PBE+D3(BJ) run on orthorhombic NaLi2F3 (Immm), under 4.5 GPa finished: calculated VBM–CBM gap = 8.12 eV
GFN1-xTB (tight binding) run on omega-phase titanium finished: Voigt–Reuss–Hill shear modulus = 40.62 GPa, Hill Young's modulus E_H = 111.3 GPa, structural energy difference ΔE relative to the hcp phase = 153.8 meV atom⁻¹, Voigt-Reuss-Hill Poisson ratio ν_VRH = 0.370, polycrystalline longitudinal sound velocity = 6.722 km/s, v_t (polycrystal) = 3.055 km/s; vs measured: shear modulus 60 GPa (polycrystal, resonant ultrasound), Young's modulus 152 GPa (polycrystal, resonant ultrasound); Ti (P63/mmc): Poisson's ratio 0.32 (polycrystal, 295 K), longitudinal speed of sound 6.07 km/s (polycrystal, 295 K), transverse speed of sound 3.182 km/s (293 K)
DFT (PBE) run on tetragonal Sn2NS (P4/mmm) (remark: doubtful) finished: average v_F = 4.832 10⁵ m/s
LAK run on beta-tetraphosphorus pentasulfide finished: calculated minimum direct band gap = 2.788 eV